First-principles data

CsLaFeS3 (P21/m)
functional: r²SCAN+rVV10
energy separation to the next valence band of the same spin: 0.63 eV

Fe2Ni5Cu (No. 139)
functional: r2SCAN
ε_2^inter(3 eV): 13
ε_2^inter(5 eV): 5.2

C2H12FeN10O6 (No. 2)
functional: r²SCAN+rVV10
saturation magnetization: 0.17 T
spin polarization at the Fermi level: -100 %

TiS2 (No. 166)
functional: HSE06
theoretical bandgap energy: 0.55 eV
measured: TiS2 (P-3m1): band gap 0.3 eV (give or take 0.1, an indirect gap, at an unstated temperature, by angle-resolved photoemission, on a nearly stoichiometric sample)

RbTl2InCl6 (No. 148)
functional: r²SCAN+rVV10
Rb 4p PDOS per atom integrated over occupied states: 6.0
band center ε_4p − E_VBM of occupied Rb states: -8.89 eV
Tl 6s PDOS per atom integrated over occupied states: 1.9
band center ε_6s − E_VBM of occupied Tl states: -2.80 eV
Tl 6p PDOS per atom integrated over occupied states: 0.7
In 5s PDOS per atom integrated over occupied states: 0.8

SrAlSi (No. 187)
functional: r2SCAN
ε_2^inter(0.5 eV): 0.00
ε_2^inter(0.75 eV): 0.56
ε_2^inter(1 eV): 19
ε_2^inter(1.25 eV): 9.9
ε_2^inter(1.5 eV): 5.6
ε_2^inter(2 eV): 5.3

Bi2ZnVO6 (No. 8)
functional: r²SCAN+U
largest sphere-integrated spin magnetic moment: 0.72 μB

CsHgCl2 (No. 139)
functional: r²SCAN+rVV10
nearest-neighbour Hg–Hg distance: 2.66 angstrom
shortest Hg–Cl bond length: 2.82 angstrom
shortest Cs–Cl bond length: 3.51 angstrom